Calculated properties

- perovskite-type NdRh3B: DFT-PBEsol largest atomic spin magnetic moment 2.767 μ_B
- monoclinic potassium chromite (C2/m): vdW-DF2 largest atomic spin magnetic moment 2.635 μ_B
- orthorhombic Co2Ir3Al4 (Pmmm), uud state: v2-sregTM largest atomic spin magnetic moment 2.011 μ_B
- tetragonal CaCuCl4 (I4/mcm): hybrid DFT (HSE06) largest atomic spin magnetic moment 0.634 μ_B
- InFeGaF6 (C2), spins up-up-down-down: DFT-PBEsol largest atomic spin magnetic moment 3.384 μ_B, relative energy ΔE (FM start = 0) 0.316 meV per Fe atom
- tetragonal MnFe3Te4 (P-42m): DFT (r2SCAN) largest atomic spin magnetic moment 4.113 μ_B
- CrSBr (Pmmn): r²SCAN+rVV10 largest atomic spin magnetic moment 3.055 μ_B; vs lab value: ordered moment 3.09 μB (for Cr, at 1.8 K, by neutron diffraction, on a powder)
- infinite-layer LaNiO2: DFT (LDA) (remark: doubtful) largest atomic spin magnetic moment 0.000 μ_B
- rhombohedral Ba6Ni5O15 (R32), under 6 GPa: hybrid DFT (HSE06) largest atomic spin magnetic moment 1.690 μ_B
- cubic perovskite potassium nickel trifluoride, -0.75% isotropic strain within the (001) plane: DFT-PBEsol largest atomic spin magnetic moment 1.494 μ_B, strain energy 1.155 meV/atom, mean in-plane stress σ_∥ (positive = tensile) -1.486 GPa; vs lab value: unstrained KNiF3 (perovskite, Pm-3m): ordered moment 2.2 μB (for Ni)
- BaSrMnZn2As2O2 (I4mm): BEEF-vdW largest atomic spin magnetic moment 4.242 μ_B
- ScMnCl5 (C2/c): DFT-PBEsol largest atomic spin magnetic moment 4.240 μ_B